First-principles data

crystal	space group	system	theory	remark	highest optical phonon frequency at Γ [1/cm]	observed
AgGaGeSe4	I-4	-	DFT (PBEsol)	without LO-TO splitting	273	-
BaAs3	C2/m	ε_biax = +0.8% in the (001) plane	DFT (r2SCAN)	without LO-TO splitting	249	-
alpha-Zn2V2O7	-	-	DFT (r2SCAN)	without LO-TO splitting	980	-
CdTl4Sb4Te	R3m	-	vdW-DF2	without LO-TO splitting	130	-
LuScSe2BrCl	Pmm2	at the lattice parameters of LuScS2BrCl	r2SCAN+D3(BJ)	without LO-TO splitting	305	-
WHf3S8	P-6m2	-	r2SCAN+rVV10	without LO-TO splitting	410	-
Cs2CaI4	I4/mmm	+1.6% biaxial strain in the (001) plane, other dimensions held	DFT (PBEsol)	without LO-TO splitting	173	-
InB3Sb2As2	Amm2	-	HSE12s	without LO-TO splitting	633	-
Cu2InAlS4	I-42m	-	DFT (r2SCAN)	without LO-TO splitting	452	-
Co2C	Pnnm	-1.5% biaxial strain in the (001) plane	DFT (r2SCAN)	without LO-TO splitting	718	-
Mg2GeO4	Fd-3m	+1.5% uniaxial strain along [001]	PET-OMAD-S (machine-learned potential)	without LO-TO splitting	747	unstrained Mg2GeO4 (Fd-3m): highest zone-centre phonon 777 cm⁻¹ (powder, Raman)
CaZrP2O8	P-3m1	-	hybrid DFT (HSE06)	without LO-TO splitting	1238	-
Ni3Zn3Al	R-3m	-	PET-OMat-S (machine-learned potential)	without LO-TO splitting	333	-
ScMgAlO4	R3m	-	DFT (r2SCAN)	without LO-TO splitting	735	ScMgAlO4 (alloy, R-3m): highest zone-centre phonon 840 cm⁻¹ (polarised Raman scattering)
Ag3WO3F3	R3	-	PET-OMat-S+D3(BJ) (machine-learned potential)	without LO-TO splitting	823	-
InP	-	-	DFT (PBEsol)	without LO-TO splitting	295	highest zone-centre phonon 308.2 cm⁻¹ (zincblende, 4.2 K, quoted from earlier work)
In3Al2P2Sb3	R3m	-	MACE-MPA-0 (machine-learned potential)	without LO-TO splitting	320	-
Ti3PtS4Se2Te2	P1	on the lattice of Sn3PtS4Se2Te2	PET-OMat-S+D3(BJ) (machine-learned potential)	doubtful: a control may not isolate what it is meant to, or may not be quite as described; without LO-TO splitting	369	-
CsLuTe2	R-3m	-	DFT (r2SCAN)	without LO-TO splitting	142	-
B3PAsSb	Imm2	at 6 GPa	DFT (PBEsol)	without LO-TO splitting	753	-
Cd2Hg3S3Se2	Imm2	-	DFT (PBEsol)	without LO-TO splitting	264	-
ZrNbCN	P4/mmm	-	DFT (r2SCAN)	without LO-TO splitting	577	-
BaHfV2O8	P-3m1	ε_biax = +2% in the (10-10) plane	DFT (r2SCAN)	without LO-TO splitting	983	-
Zr6PdSb	Pm-3	-	MACE-MPA-0 (machine-learned potential)	without LO-TO splitting	164	-
Rb2PbCl6	Fm-3m	-	DFT (PBEsol)	without LO-TO splitting	272	-
ordered Si0.5Ge0.5	Amm2	-	PET-OMat-S (machine-learned potential)	without LO-TO splitting	459	Si0.5Ge0.5 (diamond-type random alloy, Fd-3m): highest zone-centre phonon 490 cm⁻¹ (film, 300 K, Raman scattering)
InGa5NPBi4	Pmm2	-	DFT (PBEsol)	without LO-TO splitting	558	-
InGaV2O8	C2/m	-	SevenNet-l3i5 (machine-learned potential)	without LO-TO splitting	898	-
ordered Ge0.125Si0.875	Cm	-	Tersoff (force field)	without LO-TO splitting	530	-
ordered Hf1.5Ti0.5Pd	P4mm	ε_biax = -1.6% in the (001) plane	DFT (r2SCAN)	without LO-TO splitting	259	-
KGaGeBrCl5	P1	-	DFT (PBEsol)	without LO-TO splitting	282	-
MnCo3	R-3m	-	hybrid DFT (HSE06)	without LO-TO splitting	276	-